Simulation summary

MnFe5 in P1; DFT-HSE06; volume 9.7 Å³/atom
tetragonal MoNi$_{4}$Pd$_{2}$Zn in P$\bar{4}$m2; DFT-PBEsol; volume 12.3 Å³/atom
trigonal Ru$_{2}$RhCo$_{3}$ in P3m1; DFT-r2SCAN; volume 12.4 Å³/atom
orthorhombic Y$_{2}$IrSi in Amm2; DFT-PBEsol; volume 21.3 Å³/atom
orthorhombic CsRbAuP in Ama2; r2SCAN+D4; volume 32.9 Å³/atom
RbSrCl2Br in P4/mbm; DFT-HSE06; volume 36.1 Å³/atom
monoclinic Cd$_{5}$PbS$_{6}$ in C2/m; PET-OMat-S (machine-learned potential); volume 21.9 Å³/atom
hcp Cu in P63/mmc; EAM (force field); volume 11.8 Å³/atom; vs lab value: Cu (Fm-3m): volume 11.81 Å³/atom (diffraction)
MnFe2CuTe4 in P-42m; DFT-PBEsol (remark: not the ground state); volume 21.9 Å³/atom
rhombohedral ordered FeSi$_{0.25}$Ge$_{0.75}$ in R3; DFT-r2SCAN; volume 12.3 Å³/atom
tetragonal Ti$_{3}$Fe$_{2}$Al in P4/mmm; DFT-r2SCAN; volume 13.8 Å³/atom
tetragonal Nb$_{5}$Cu in P4/mmm; PET-OMat-S (machine-learned potential); volume 17.3 Å³/atom
monoclinic Hf$_{6}$ZrNbN$_{8}$ in C2; PET-OMat-S (machine-learned potential); volume 11.7 Å³/atom
InBPSb in P3m1; PET-OMAD-S (machine-learned potential); volume 21.4 Å³/atom
orthorhombic CaScInO$_{4}$ in Cmc2$_{1}$; DFT-PBEsol; volume 12.1 Å³/atom
orthorhombic Cr$_{4}$FeIr$_{4}$ in Imm2; MACE-MPA-0 (machine-learned potential); volume 13.1 Å³/atom
orthorhombic K$_{2}$InCl$_{3}$ in Immm; DFT-HSE06; volume 32.6 Å³/atom
ScPdAuAg in I-4m2; DFT-r2SCAN; volume 17.0 Å³/atom
tetragonal Ti$_{2}$WRu in P4/mmm; DFT-r2SCAN; volume 15.1 Å³/atom
hexagonal Zr$_{6}$CuAs$_{2}$ in P$\bar{6}$2m; DFT-r2SCAN; volume 19.8 Å³/atom
GaAlO3 in R3c; DFT-r2SCAN; volume 9.1 Å³/atom
orthorhombic NbV$_{2}$Ir$_{5}$ in Amm2; DFT-HSE06; volume 14.1 Å³/atom
Fe8Al3 in R-3m; DFT-PBEsol; volume 11.5 Å³/atom
rhombohedral gold (Au) in R$\bar{3}$m; r2SCAN+SOC; volume 17.4 Å³/atom; vs lab value: Au (Fm-3m): volume 16.88 Å³/atom (293 K, diffraction)